DFT results

PET-OMAD-S (machine-learned potential) run on alpha-Mg, at p = 2 GPa finished: volume = 21.3 Å³ per atom [lab value: Mg (P63/mmc) at ambient pressure: volume 23.79 Å³/atom (diffraction)]
DFT (PBE) run on Al₃Pb (space group Pm-3m) finished: volume = 21.5 Å³ per atom
PET-MAD-S 1.6 (machine-learned potential) run on zinc blende AlP, at p = 4 GPa finished: volume = 19.6 Å³ per atom
r2SCAN meta-GGA run on Heusler GaNi₂Zr finished: volume = 13.9 Å³ per atom [lab value: volume 14.21 Å³/atom (diffraction)]
DFT (PBE) run on CsCl-type PtSc finished: volume = 18.0 Å³ per atom [lab value: volume 17.45 Å³/atom (diffraction)]
DFT-LDA run on pyrite-type FeTe₂ (space group Pa-3) finished: volume = 19.0 Å³ per atom [lab value: FeTe2 (Pnnm): volume 21.44 Å³/atom (diffraction)]
GFN1-xTB (tight binding) run on rock salt PbSe finished: volume = 26.0 Å³ per atom [lab value: volume 28.45 Å³/atom (120 K, diffraction)]
optB86b-vdW run on 2H-SnS2 (space group P-3m1) finished: volume = 23.0 Å³ per atom
PET-OMAD-S (machine-learned potential) run on Al₂BiN₄Sc (space group R-3m) finished: volume = 10.9 Å³ per atom
DFT (PBE) run on Al2AsSb (space group P-4m2), +1% biaxial strain in the (001) plane finished: volume = 27.4 Å³ per atom
DFT (PBEsol) run on Ir₃Ni (space group P4/mmm) finished: volume = 13.2 Å³ per atom
DFT (PBEsol) run on As₂Fe (space group Pnnm), at p = 5 GPa finished: volume = 14.3 Å³ per atom [lab value: As2Fe (Pnnm) at ambient pressure: volume 15.23 Å³/atom (diffraction)]
MACE-MPA-0 (machine-learned potential) run on Au2S (space group Pn-3m), +2% biaxial strain in the (001) plane finished: volume = 25.1 Å³ per atom [lab value: unstrained Au2S (Pn-3m): volume 21.09 Å³/atom (diffraction)]
DFT-LDA run on CsCl-type OsTi finished: volume = 14.0 Å³ per atom [lab value: volume 14.47 Å³/atom (diffraction)]
PET-OMAD-S (machine-learned potential) run on MgS₃Zn₂ (space group P3m1) finished: volume = 20.3 Å³ per atom
r2SCAN meta-GGA run on CdTe finished: volume = 35.3 Å³ per atom [lab value: volume 34.01 Å³/atom (diffraction)]
GFN1-xTB (tight binding) run on 2H graphite (C), biaxial ε∥ = +1.2%, (0001) plane finished: volume = 8.7 Å³ per atom [lab value: unstrained C (P63/mmc): volume 8.82 Å³/atom (diffraction)]
DFT (PBEsol) run on rock salt BrK (space group Fm-3m), at p = 1.5 GPa finished: volume = 32.5 Å³ per atom [lab value: BrK (Fm-3m) at ambient pressure: volume 35.69 Å³/atom (diffraction)]
SCAN run on Cu3Au-type InPt₃ finished: volume = 15.7 Å³ per atom [lab value: volume 15.86 Å³/atom (diffraction)]
DFT (PBEsol) run on zinc blende GaN finished: volume = 11.4 Å³ per atom [lab value: GaN (P63mc): volume 11.52 Å³/atom (diffraction)]
DFT (PBE) run on CaSi₂ (space group I4/mmm) finished: volume = 24.2 Å³ per atom [lab value: CaSi2 (P-3m1): volume 22.25 Å³/atom (diffraction)]
DFT (PBE) run on rock salt CTi (space group Fm-3m) finished: volume = 10.2 Å³ per atom [lab value: volume 10.13 Å³/atom (diffraction)]
EAM (force field) run on L11 CuPt (space group R-3m), [0001] axis strained uniaxially by +1.5% finished: volume = 12.9 Å³ per atom
PET-OMat-S (machine-learned potential) run on Pd (space group Fm-3m), +2.25% biaxial strain in the (001) plane finished: volume = 15.4 Å³ per atom [lab value: unstrained Pd (Fm-3m): volume 14.71 Å³/atom (diffraction)]
DFT-LDA run on PbFI (space group P4/nmm) finished: volume = 24.7 Å³ per atom [lab value: volume 26.33 Å³/atom (293 K, diffraction)]
DFT (PBEsol) run on PbZn₂ (space group Fm-3m) finished: volume = 23.1 Å³ per atom
PET-OMAD-S (machine-learned potential) run on Sc2TiB6 (space group R-3m) finished: volume = 9.3 Å³ per atom
DFT (PBEsol) run on BaCd₃F₈ (space group Pm-3m) finished: volume = 14.5 Å³ per atom
DFT (PBEsol) run on gamma-CuTi (space group P4/nmm), at p = 6 GPa finished: volume = 13.3 Å³ per atom [lab value: CuTi (P4/nmm) at ambient pressure: volume 14.22 Å³/atom (diffraction)]
r²SCAN+rVV10 run on FeSi-type OsSi (space group P2₁3) finished: volume = 13.4 Å³ per atom [lab value: volume 13.22 Å³/atom (diffraction)]
DFT (PBEsol) run on rock-salt ZrC (space group Fm-3m) finished: volume = 12.7 Å³ per atom [lab value: volume 12.98 Å³/atom (298 K, diffraction)]
r2SCAN meta-GGA run on Al₂Ge₂Sr (space group P-3m1) finished: volume = 23.1 Å³ per atom